Computed values

SnTi3O8 [P2]
functional: DD-RSH-CAM with spin-orbit coupling
calculated bandgap: 4.90 eV

Sc2Ba2O5 [Ima2]
functional: HSE06
calculated bandgap: 4.31 eV

Magnéli phase W10O29
functional: r2SCAN+U
calculated bandgap: 0.00 eV

Cr2TeO6 [P42/mnm]
functional: HSE06
calculated bandgap: 3.63 eV

Ga3IrEu [Pm-3m]
functional: r2SCAN
calculated bandgap: 0.00 eV

Pd6Se [Pnma]
functional: r2SCAN+rVV10
calculated bandgap: 0.00 eV

Mg3SeS2 [Cc]
functional: DD-RSH-CAM with spin-orbit coupling
calculated bandgap: 5.02 eV

mullite-type PbAlO4B
functional: HSE06
calculated bandgap: 4.18 eV

ZnAl2GeN4 [I-42m]
functional: G0W0 with spin-orbit coupling
calculated bandgap: 4.63 eV

Ca4SeS3 [Pm-3m]
functional: HSE06
calculated bandgap: 3.29 eV

Sr2RaO3 [P-3m1]
functional: HSE06
calculated bandgap: 3.99 eV

Ti2Sc2O7 [C2/m]
functional: HSE06
calculated bandgap: 5.45 eV

IrZr7O16 [P1]
functional: HSE06
calculated bandgap: 2.02 eV

K5CuAs2 [P63/mmc]
functional: r2SCAN+rVV10
calculated bandgap: 0.62 eV

Bi12GeO20 [I23]
functional: HSE06
calculated bandgap: 3.62 eV
observed: optical gap = 3.0 eV (approximate absorption edge)

AgHoTeS [P3m1]
functional: HSE06
remark: 4f levels left out
calculated bandgap: 2.07 eV

Al7In8Ag16BSe32 [I-4]
functional: HSEsol
calculated bandgap: 1.53 eV

BiScO3 [C2/c]
functional: DD-r2SCANH with spin-orbit coupling
calculated bandgap: 4.19 eV

Ba8Zn7Mo(CO3)8F16 [Pm]
functional: HSE06
calculated bandgap: 2.12 eV

GeSiS4 [I-4]
functional: evGW0
calculated bandgap: 4.41 eV

Li2Ge2O5 [Ccc2]
functional: HSE06
calculated bandgap: 5.35 eV

NaTi(CO3)(PO4) [P21]
functional: r2SCAN+rVV10
calculated bandgap: 3.31 eV

Sr3Ag2 [P4/mbm]
functional: r2SCAN
calculated bandgap: 0.00 eV

Cu15VLa16Sb32 [I-42m]
functional: r2SCAN+rVV10
calculated bandgap: 0.00 eV

ordered InSb0.25As0.75 [P-43m]
functional: HSE06
calculated bandgap: 0.21 eV

V4Mg2O9 [C2/c]
functional: HSE06
calculated bandgap: 1.10 eV

Bi15ScV16O64 [I-4m2]
functional: HSE06
calculated bandgap: 3.79 eV

Cd2GeO4 [Pnma]
functional: r2SCAN
calculated bandgap: 1.97 eV
observed: optical gap = 3.15 eV (taken as an indirect transition, at an unstated temperature, from photoelectrolysis spectra)

Ga7BN8 [Cm]
functional: HSE06
calculated bandgap: 3.41 eV

V2SiO5 [P-1]
functional: r2SCANh
calculated bandgap: 2.18 eV

MoHoB4 [Pbam]
functional: HSE06
remark: 4f levels left out
calculated bandgap: 0.51 eV

MoBiO4 [Cmcm]
functional: HSE06 with spin-orbit coupling
calculated bandgap: 0.00 eV